{"compound": "strontium metatantalate (SrTa2O6)", "space_group": "Pnma", "system": "geometry: r2SCAN", "method": "r²SCAN with its own U and V", "calculated band gap [eV]": 4.66, "observed": "band gap 4.4 eV (powder, diffuse-reflection absorption spectroscopy)"}
{"compound": "orthorhombic zinc monoantimonide", "system": "geometry: r2SCAN", "method": "G0W0@HSE06", "calculated band gap [eV]": 0.65, "observed": "band gap 0.56 eV"}
{"compound": "orthorhombic germanium selenide", "method": "HSE06+D3", "remark": "D3 may have made this false", "calculated band gap [eV]": 1.38, "observed": "band gap 1.2 eV (optical)"}
{"compound": "berthierite (FeSb2S4)", "method": "revPBE+D3", "remark": "D3 may have made this false", "calculated band gap [eV]": 0.08}
{"compound": "RbAuI3", "space_group": "C2/m", "method": "r²SCAN+rVV10, corrected for spin-orbit coupling", "calculated band gap [eV]": 0.51, "observed": "band gap 1.11 eV (distorted double perovskite, monoclinic, powder absorption spectroscopy)"}
{"compound": "CaTa4O11", "space_group": "P6322", "method": "r²SCAN0", "calculated band gap [eV]": 6.28, "observed": "band gap 4.5 eV (optical transmission)"}
{"compound": "carlinite (thallium(I) sulfide)", "system": "geometry optimized at the r²SCAN+rVV10 level", "method": "G0W0@HSE06", "calculated band gap [eV]": 1.64, "observed": "band gap 1.12 eV (anti-CdI2-type superstructure, optical absorption)"}
{"compound": "Ba3Ta2Se9", "space_group": "P2_1/c", "method": "HSE06, corrected for spin-orbit coupling", "calculated band gap [eV]": 1.87, "observed": "band gap 1.6 eV (monoclinic Ba3TM2Se9 type, powder, 298 K, UV-vis diffuse reflectance)"}
{"compound": "inverse spinel copper ferrite", "space_group": "Imma", "method": "r²SCAN+D4", "calculated band gap [eV]": 0.59}
{"compound": "Sr2Si5N8", "space_group": "Pmn21", "method": "HSE06+D3", "calculated band gap [eV]": 4.57, "observed": "optical gap 4.4 eV (approximate, reflection spectrum)"}
{"compound": "Ba2In2Se5", "space_group": "Pbca", "system": "geometry optimized at the r²SCAN+rVV10 level", "method": "G0W0@HSE06", "calculated band gap [eV]": 3.04}
{"compound": "thorium oxyselenide (ThOSe)", "space_group": "P4/nmm", "method": "PBEsol", "calculated band gap [eV]": 0.59, "observed": "band gap 1.65 eV (single crystal, single-crystal optical absorption)"}
{"compound": "delafossite cuprous ferrite", "method": "BEEF-vdW", "calculated band gap [eV]": 0.34, "observed": "band gap 1.15 eV (optical)"}
{"compound": "calcite calcium carbonate", "method": "HSEsol", "calculated band gap [eV]": 7.11}
{"compound": "zinc-blende beryllium selenide", "system": "geometry: r2SCAN", "method": "G0W0@r²SCAN", "calculated band gap [eV]": 4.24, "observed": "band gap 4.3 eV (adamantine, 300 K)"}
{"compound": "β-potassium hexafluoroaluminate", "method": "r²SCAN0", "calculated band gap [eV]": 10.25}